DFT results

ilmenite-type TiZnO₃, gap: HSE06 by the Bethe-Salpeter equation (on r2SCAN's bands) => BSE-calculated electron–hole binding energy of the lowest-lying spin-singlet exciton 0.561 eV, first bright exciton energy above S1 128 meV, splitting between the lowest singlet and the first non-dark singlet 25 meV, total oscillator strength f_tot of the first bright exciton 4.84 per nm³, first bright exciton's oscillator strength in its most strongly absorbed polarisation 7.3 per nm³, exciton singlet–triplet splitting 135.1 meV
Mg₆CdHfB₆O₁₈ (R3̄, No. 148) by r²SCAN => computed electronic band gap 4.31 eV
pyrochlore Sn₂Gd₂O₇ by r²SCAN => largest atomic magnetic moment 6.85 μB, spontaneous magnetization 0.00 T, energy change from FM to the most stable non-FM ordering -3 meV per magnetic atom; vs experiment: ordered moment 6 μB (pyrochlore, for Gd, 0.1 K, powder neutron diffraction)
Pt₄Lu₃ (R3̄, No. 148) by r2SCAN+rVV10 => ρ 16.30 g/cm^3, decomposition energy ΔEd (compound minus competing phases) -6 meV/atom, E_coh 6.78 eV per atom, density of states at the Fermi level 0.33 per eV per atom
CaRh2O4 (Pnma) by r2SCAN+rVV10 => shear modulus 89 GPa, elastic modulus 234 GPa
AgZrSc₂ (Fm3̄m, No. 225) by r²SCAN => shear modulus 36 GPa, elastic modulus 92 GPa
MoP (P-6m2) by r²SCAN => shear modulus 146 GPa, elastic modulus 362 GPa
Fe2GeO4 (Fd-3m), start: r²SCAN+U by G0W0 from r2SCAN+U => bandgap from one-shot GW on top of r2SCAN+U 1.97 eV, G0W0/r2SCAN+U lowest spin-allowed direct bandgap 2.00 eV, spin splitting of the conduction band minimum from G0W0 on top of r2SCAN+U 0.00 eV, spin splitting ΔE_VBM (G₀W₀/r²SCAN+U) 0.00 eV; vs experiment: optical gap 2.3 eV (spinel, single crystal, approximate, optical absorption edge)
Sn₂Sc₂Sr₂O (I4/mmm, No. 139) by vdW-DF3-opt2 => ρ 4.99 g/cm^3, decomposition energy ΔEd (compound minus competing phases) -52 meV/atom, density of states at the Fermi level 0.11 per eV per atom
CdTi₂C MAX phase, (0001) surface by PBEsol => surface energy γ 1.58 J/m^2
Fe₅Ti (F4̄3m, No. 216), (211) surface by r²SCAN => surface energy γ 2.58 J/m^2
MoNpBa₂O₆ (I4/m, No. 87) by HSE06 => computed lowest direct bandgap 1.12 eV
Al₃PdHf₂ (P6₃/mmc, No. 194) by r²SCAN => computed electronic band gap 0.00 eV
MgZnSn₂S₆O₂₄ (R3, No. 146) by r2SCANh => computed lowest direct bandgap 4.93 eV, bandgap calculated with spin–orbit coupling (SOC) 4.90 eV, ρ 3.33 g/cm^3, decomposition energy ΔEd (compound minus competing phases) -9 meV/atom
AlLu₃O₆ (Cmc2₁, No. 36), (110) surface, on: cation by r²SCAN (remark: with the H2O split) => H₂O adsorption energy at a metal or metalloid cation site -1.63 eV, relative energy of adsorption ΔEad(H₂O) − ΔEad(NH₃) at a surface metal or metalloid ion -0.55 eV
Mo₃P (I4̄2m, No. 121) by r²SCAN => ρ 9.16 g/cm^3, E_coh 5.43 eV per atom, density of states at the Fermi level 0.705 per eV per atom; vs experiment: density 9.087 g/cm³ (X-ray)